DFT (r2SCAN) predicts that antimony substituting for tellurium (SbTe) (site 2 of 3) in Be2Zn3Se2Te3 (space group Cm) (1 in 9) has a lattice parameter a of 7.015 Å, a lattice parameter b of 4.053 Å, a cell parameter along the c axis of 16.90 Å, an average distance from the dopant site to its 4 nearest neighbors of 2.548 Å and a relative change in volume per atom of -0.485 %.
rVV10 gives chlorine substituting for selenium (ClSe) in GeSb2SeTe3 (space group R3m) (under -1.5% of biaxial strain in the (0001) plane (on the ordered crystal's own axes), 1 in 4) a lattice parameter a of 4.225 Å, a cell parameter along the c axis of 42.37 Å, an average distance from the dopant site to its 3 nearest neighbors of 2.966 Å and a relative change in volume per atom of 0.970 %.
DFT-PBE predicts that ordered K0.5Na0.5TaO3 (space group P4/mmm) has a lattice parameter a of 4.005 Å and a cell parameter along the c axis of 8.006 Å.
DFT-PBEsol predicts that Rh2O3(II)-type In2O3 has a lattice parameter a of 7.977 Å, a lattice parameter b of 5.528 Å, a cell parameter along the c axis of 5.615 Å, a density of 7.448 g/cm³, a nearest-neighbor distance averaged over all atoms of 2.146 Å and a separation of the closest pair of atoms of 2.140 Å. When In2O3 (Pbcn) is measured, a = 7.929, b = 5.482, c = 5.59 Å (powder, on the paper's own axes). When In2O3 (phase not stated) is measured, the density is 7.179 g/cm³ (cubic).
DFT-PBE gives LaCl3 (space group P-3) a lattice parameter a of 7.605 Å and a cell parameter along the c axis of 4.379 Å.
DFT-PBEsol gives boron substituting for nitrogen (B_N) (next to 5 Hf and 1 V) in Hf3VN4 (space group Cmmm) (1 in 16) a lattice parameter a of 6.246 Å, a lattice parameter b of 8.861 Å, a cell parameter along the c axis of 3.157 Å, an average distance from the dopant site to its 6 nearest neighbors of 2.219 Å and a relative change in volume per atom of 1.081 %.
DFT-PBE predicts that ordered In0.25Ga0.25Al0.5N (space group I-4) has a lattice parameter a of 4.606 Å and a cell parameter along the c axis of 9.126 Å.
DFT (LDA) predicts that Sb substituting for Si in 3C-SiC (space group F-43m) (1 in 27) has a lattice parameter a of 4.362 Å, an average distance from the dopant site to its 4 nearest neighbors of 2.056 Å and a relative change in volume per atom of 1.563 %.